DFT results

Task: estimate the r2SCAN meta-GGA result for Ni7PdGe4Si4 (space group No. 6) (ε_biax = +2.25% in the (001) plane, all other strains zero).
Answer: density of states within about 0.4 eV of the Fermi energy 0.318 states/eV per atom, total energy per atom referenced to zero strain 13.12 meV per atom and mean in-plane stress σ∥ (positive = tensile) 6.759 GPa

Q: What does GGA-PBEsol give for VSiC2 (space group No. 156) (at the lattice parameters of NbSiC2)?
A: The density of states within about 0.4 eV of the Fermi energy is 0.559 states/eV per atom.

Task: estimate the GGA-PBE result for MoCr3O8 (space group Cmmm) (at 6 GPa).
Answer: density of states within about 0.4 eV of the Fermi energy 0.348 states/eV per atom, DOS spin polarization near EF 80.94 % and max. atomic spin moment ms 2.055 Bohr magnetons

Task: estimate the MS2 result for cubic GaMn3 (space group No. 225) (ferromagnetic (110) sheets with alternating magnetization).
Answer: density of states within about 0.4 eV of the Fermi energy 0.751 states/eV per atom and max. atomic spin moment ms 2.061 Bohr magnetons
Measurements on GaMn3 (I4/mmm) find an ordered moment of 3 μB (powder, for Mn, neutron diffraction).

Task: estimate the GGA-PBE result for Ti2AlO4 (space group Fd-3m) (at 9 GPa).
Answer: density of states within about 0.4 eV of the Fermi energy 0.467 states/eV per atom

Q: What does LAK give for pyrite-type PdSe2?
A: The density of states within about 0.4 eV of the Fermi energy is 0.550 states/eV per atom.

Q: What does r2SCAN meta-GGA give for ordered HfTa1.5Nb0.5N3 (space group No. 187)?
A: The density of states within about 0.4 eV of the Fermi energy is 0.262 states/eV per atom.

Q: What does r2SCAN meta-GGA give for HfZrMo4N6 (space group P3m1)?
A: The density of states within about 0.4 eV of the Fermi energy is 0.376 states/eV per atom.

Q: What does GGA-PBE give for Mn3PtNi8 intermetallic (space group No. 123)?
A: The density of states within about 0.4 eV of the Fermi energy is 1.002 states/eV per atom, the DOS spin polarization near EF is 0.15 % and the max. atomic spin moment ms is 3.381 Bohr magnetons.

Task: estimate the GGA-PBEsol result for AlIn2N2Sb (space group No. 6).
Answer: density of states within about 0.4 eV of the Fermi energy 0.266 states/eV per atom

Task: estimate the optB88-vdW result for manganese tin oxide (Mn3SnO) (space group No. 115).
Answer: density of states within about 0.4 eV of the Fermi energy 0.822 states/eV per atom and max. atomic spin moment ms 3.782 Bohr magnetons

Q: What does revPBE+D3(BJ) give for AgSbOTe (space group No. 156) (pressure: 2 GPa)?
A: The density of states within about 0.4 eV of the Fermi energy is 0.406 states/eV per atom.

Task: estimate the PW91 result for B2 PtMn.
Answer: density of states within about 0.4 eV of the Fermi energy 0.478 states/eV per atom and max. atomic spin moment ms 3.583 Bohr magnetons
Experimentally, PtMn (ordered) has an ordered moment of 4.3 μB (for Mn, neutron diffraction).

Task: estimate the LAK result for barium tantalum tin oxide (Ba3TaSn2O9) (space group No. 123) (at the lattice parameters of Ba3TaTi2O9) (remark: doubtful).
Answer: density of states within about 0.4 eV of the Fermi energy 0.117 states/eV per atom

Task: estimate the DFT-LDA result for Ir.
Answer: density of states within about 0.4 eV of the Fermi energy 0.994 states/eV per atom

Q: What does vdW-DF-cx give for Ga2NAs (space group No. 8) (under biaxial strain of +1% in the (001) plane)?
A: The density of states within about 0.4 eV of the Fermi energy is 0.080 states/eV per atom, the total energy per atom referenced to zero strain is 1.546 meV per atom and the mean in-plane stress σ∥ (positive = tensile) is 1.515 GPa.

Q: What does optB88-vdW give for niobium iron germanide (NbFe6Ge6) (space group No. 191)?
A: The density of states within about 0.4 eV of the Fermi energy is 0.952 states/eV per atom, the DOS spin polarization near EF is -25.64 % and the max. atomic spin moment ms is 1.835 Bohr magnetons.
Experimentally, it has an ordered moment of 2.05 μB (for Fe, 2 K, powder neutron diffraction).

Q: What does GFN1-xTB (tight binding) give for AlB5As6 (space group Amm2)?
A: The density of states within about 0.4 eV of the Fermi energy is 0.108 states/eV per atom.

Q: What does GGA-PBE give for Cu2HgAgLa4Sb8 (space group No. 121) (uniaxial [001] strain of -3%, laterally clamped) (remark: doubtful)?
A: The density of states within about 0.4 eV of the Fermi energy is 0.221 states/eV per atom and the total energy per atom referenced to zero strain is 6.442 meV per atom.

Q: What does DFT-LDA give for Co3Ni4Sn4 intermetallic (space group No. 156)?
A: The density of states within about 0.4 eV of the Fermi energy is 0.972 states/eV per atom and the max. atomic spin moment ms is 0.009 Bohr magnetons.

Task: estimate the GGA-PBE result for MgCuO2 (space group Ama2).
Answer: density of states within about 0.4 eV of the Fermi energy 0.585 states/eV per atom, DOS spin polarization near EF -51.85 % and max. atomic spin moment ms 0.564 Bohr magnetons

Task: estimate the DFT-LDA result for WIn8SSe6 (space group No. 156) (+2.25% shear, axes [1-100] and [11-20]).
Answer: density of states within about 0.4 eV of the Fermi energy 0.261 states/eV per atom

Q: What does vdW-DF-C09 give for ordered Ta1.5Nb0.5CrN3 (space group No. 6) (FM)?
A: The density of states within about 0.4 eV of the Fermi energy is 0.430 states/eV per atom, the DOS spin polarization near EF is 62.34 % and the max. atomic spin moment ms is 1.433 Bohr magnetons.

Task: estimate the GGA-PBE result for rhombohedral B13C2 (under biaxial strain of +1.5% in the (10-10) plane).
Answer: density of states within about 0.4 eV of the Fermi energy 0.216 states/eV per atom, total energy per atom referenced to zero strain 4.943 meV per atom and mean in-plane stress σ∥ (positive = tensile) 7.561 GPa